r2SCAN meta-GGA predicts that V₄SiSe₄S₄ (F-43m) (remark: the magnetic order is undecided) has a total magnetic moment per atom of 0.00 μB/atom. r²SCAN+rVV10 predicts that a (0 1 -1) slab of C₁₄H₁₂N₄S₂F₂ (P-1) has an E_surf of 0.12 J/m². r²SCAN+rVV10 gives NbW₄ (R-3m) a D_calc of 17.06 g/cc, a formation energy with respect to competing phases of 2 meV atom⁻¹, a crystal binding energy relative to isolated atoms of 8.12 eV/atom and a D(E_F) of 0.37 per eV per atom. r2SCAN meta-GGA gives weberite-type Gd₃NbO₇ (Cmcm) a cell volume per atom of 13.5 Å³/atom. r2SCAN meta-GGA predicts that CaBeSi₂As₄ (I-4) has an elastic shear modulus of 14 GPa and an E of 40 GPa. r2SCAN meta-GGA predicts that Ca₂SbH (P4/nmm) has an E_f of -1.05 eV/atom. HSE06 hybrid DFT gives stannite-type Cu₂CdSiTe₄ an E_f of -0.31 eV/atom. In experiments on Ni2SiO4 (Fd-3m), the shear modulus is 106 GPa (spinel, single crystal, 298 K). r²SCAN+U predicts that Ni₂SiO₄ spinel has an elastic shear modulus of 110 GPa and an E of 283 GPa. r2SCAN meta-GGA predicts that WCo₇ (P-6m2) has a total magnetic moment per atom of 1.10 μB/atom. In experiments on La2Hf2O7 (pyrochlore, Fd-3m), the optical gap is 5.55 eV (film, indirect, annealed at 950 C, transmittance Tauc plot). HSE06 hybrid DFT predicts that pyrochlore La₂Hf₂O₇ (Fd-3m) has a calculated E_gap of 5.98 eV. harmonic phonons (r²SCAN, with PBEsol+U's Born charges) gives CaCu₃Pt₄O₁₂ (Im-3) a min ω_opt(Γ) (r2SCAN, < 0 if imaginary) of -73 cm⁻¹, a highest q = 0 phonon frequency from the analytic part of the r2SCAN dynamical matrix of 655 cm⁻¹, an ω_min at cell-doubling q-points (r2SCAN, negative if imaginary) of -43 cm⁻¹, a max. imag. phonon freq. (r2SCAN, listed as negative, 0 if none) of -73 cm⁻¹ and a highest frequency in the r²SCAN phonon dispersion of 671 cm⁻¹. Experiment gives Gd2Ti2O7 (Fd-3m) an ordered moment of 6.7 μB (for Gd, give or take 0.1, the largest, on the ordered three quarters of sites, at 0.03 K, by neutron diffraction, on a powder). r2SCAN meta-GGA predicts that pyrochlore Gd₂Ti₂O₇ has a site magnetic moment (max.) of 6.82 μ_B, a μ_0M_s of 0.00 T and a FM stabilisation energy against the most favourable competing order of -3 meV per magnetic atom. r2SCAN meta-GGA gives a (1 0 1) slab of Ca₅Al₂ (Ibam) an E_surf of 0.64 J/m². r2SCAN meta-GGA gives NiIrO₄ (P2/c) (remark: the magnetic order is undecided) a site magnetic moment (max.) of 1.15 μ_B, a μ_0M_s of 0.00 T and an absolute DOS spin polarization at E_F of 0.00 %. r2SCAN meta-GGA gives ordered Al₂CSe₀.₅S₀.₅ (R3m) a D_calc of 3.06 g/cc, a formation energy with respect to competing phases of -11 meV atom⁻¹ and a crystal binding energy relative to isolated atoms of 5.04 eV/atom. r2SCAN meta-GGA predicts that Ag2AsSe3 (P-1) has an elastic shear modulus of 9 GPa and an E of 25 GPa. r²SCAN+D4 predicts that a (3 1 -1) slab of CF₄ (C2/c) has an E_surf of 0.07 J/m². r2SCAN meta-GGA predicts that Li3Pd2H4 (I4/mmm) has a D_calc of 5.01 g/cc, a formation energy with respect to competing phases of 75 meV atom⁻¹, a crystal binding energy relative to isolated atoms of 2.83 eV/atom and a D(E_F) of 0.13 per eV per atom. r2SCAN meta-GGA predicts that Fe₃Ni₂ (P4/mmm) has a magnetic polarization (J = μ_0M) from r2SCAN of 2.00 T. LAK gives SrBe₂P₂ (I4/mmm) a total magnetic moment per atom of 0.00 μB/atom. r2SCAN meta-GGA predicts that FeNi₃Al₂ (P-3m1) has an E_f of -0.47 eV/atom. r2SCAN meta-GGA gives NaScS₂ (R-3m) a calculated E_gap of 2.06 eV. HSE06 hybrid DFT predicts that Bi₂SnSe₄ (R-3m) has a calculated smallest valence-to-conduction band separation at the same k-point of 0.74 eV and a calculated E_g (with SOC) of 0.19 eV. r²SCAN+rVV10 gives BiSc₄Te₃ (I4/mmm) a D_calc of 6.27 g/cc, a formation energy with respect to competing phases of 56 meV atom⁻¹, a crystal binding energy relative to isolated atoms of 4.55 eV/atom and a D(E_F) of 0.62 per eV per atom. r2SCAN meta-GGA gives Li₃Ca₂Ni₃N₃ (P2/m) an E_f of -0.54 eV/atom. r2SCAN meta-GGA predicts that BaAg₂SiS₄ (I-42m) has a total magnetic moment per atom of 0.00 μB/atom. r²SCAN+DMFT at 600 K with a fixed double counting predicts that MnCo₅Ga₂ (P4/mmm) (double counting: fixed, bands: r2scan, kelvin: 600) has a magnetic-ion contribution to the states at the poorer edge of the DMFT gap (0 if there is no gap or a wide band sets it) of 0.00 % and an average long-lived magnetic moment of the Mn atoms from DMFT of 3.37 μ_B. the RPA on the bulk modulus (on r²SCAN's orbitals) predicts that Zr₃Pd₄Bi₄ (P-43m) has a RPA bulk modulus of 107.8 GPa. AFQMC on cohesion (with the RPA's size correction) gives CaCu₂Se₂ (P-3m1) an auxiliary-field QMC cohesive energy E_coh of 3.78 eV/atom and a fraction of the cohesive energy due to electron correlation of 41 %. r2SCAN meta-GGA gives Co5Ga4Ge (P4/mmm) a cell volume per atom of 11.7 Å³/atom. r²SCAN+U fit to orders predicts that CoMn₂O₄ (I4₁/amd) (transition: Néel) has a Curie–Weiss temperature Θ_CW from exchange parameters fitted to magnetic orderings of -329 K. r²SCAN+U predicts that a (0 0 1) slab of Mg₃₀NbVO₃₂ (P4/mmm) (remark: may be polar) has an E_surf of 1.04 J/m².